Calculated properties

Crystal; Symmetry; System; experiment; Functional; Result
tantalum mononitride (TaN); P-6, no. 174; -; TaN (P6/mmm): volume = 11.28 Å³/atom (diffraction); r²SCAN; average volume per atom 11.1 A^3/atom
SnSr3OSe4; Pa-3, no. 205; -; -; r²SCAN; formation energy per atom -1.94 eV atom⁻¹
Cr4CH3; R-3m, no. 166; -; -; r²SCAN; magnetic moment per atom 0.00 μB per atom
Y3ScO6; Ia-3; pair: Sc Y; -; PET-MAD, in a cluster expansion on structures that the potential relaxed and DFT didn't; energy of ordering from the cluster expansion of a machine-learned force field 2 meV per atom